First-principles data

Task: estimate the LDA result for hexagonal LiZn<sub>3</sub> (P6<sub>3</sub>/mmc, hexagonal).
Answer: density of states N(E) averaged over approximately E<sub>F</sub> ± 0.2 eV 0.250 states/eV per atom

Task: estimate the HSE06 result for orthorhombic Ba<sub>2</sub>In<sub>2</sub>O<sub>5</sub>.
Answer: calculated band gap 2.29 eV
In the lab, it shows an optical gap of 2.94 eV (at an unstated temperature, by diffuse reflectance spectroscopy, on a polycrystal).

Task: estimate the PET-OMat-S (machine-learned potential) result for orthorhombic Mn<sub>2</sub>IrB<sub>2</sub> (Cmmm, orthorhombic).
Answer: volume 9.7 Å3/atom

Task: estimate the LDA result for Cs2IF (P4/mmm).
Answer: volume 42.6 Å3/atom

Task: estimate the GGA-PBEsol result for orthorhombic BaSrCaAs<sub>2</sub> (Cmc2<sub>1</sub>, orthorhombic) (remark: doubtful).
Answer: static dielectric constant κ 18.4

Q: What does SevenNet-0 (machine-learned potential) give for TiTaSi3C5 (P3m1)?
A: The VRH shear modulus G is 72.43 GPa, the modulus of elasticity (Hill average) is 193.2 GPa, the c<sub>11</sub> is 309.1 GPa, the c<sub>12</sub> is 130.5 GPa, the c<sub>13</sub> is 145.1 GPa and the c<sub>33</sub> is 285.0 GPa.

Task: estimate the HSE12s result for ZnY3N (Pmmm).
Answer: lowest zone-centre optic mode frequency (negative when imaginary) 69.49 cm^-1

Task: estimate the LDA result for monoclinic ordered PbS<sub>0.8</sub>Se<sub>0.2</sub> (C2/m, monoclinic).
Answer: VRH shear modulus G 36.11 GPa, modulus of elasticity (Hill average) 91.14 GPa, Poisson's ratio (Hill) 0.262, aggregate compressional wave velocity V<sub>P</sub> 3.681 km/s, transverse acoustic velocity v<sub>T</sub> in polycrystalline form 2.091 km/s and θ<sub>D</sub> from elastic constants 236.7 K

Task: estimate the rSCAN result for rhombohedral YScSb<sub>2</sub> (R-3m, rhombohedral).
Answer: density of states N(E) averaged over approximately E<sub>F</sub> ± 0.2 eV 0.137 states/eV per atom

Task: estimate the HISS result for tetragonal Ta<sub>3</sub>Pt<sub>4</sub> (I4/mmm, tetragonal).
Answer: lowest zone-centre optic mode frequency (negative when imaginary) 76.45 cm^-1

Q: What does LDA give for WTi3 (Cmmm)?
A: The volume is 15.8 Å3/atom.

Task: estimate the GW (G0W0 from r2SCAN) result for trigonal ordered CaZn<sub>2</sub>S<sub>2.5</sub>Se<sub>0.5</sub> (P3m1, trigonal).
Answer: calculated E<sub>g</sub> (direct) 2.769 eV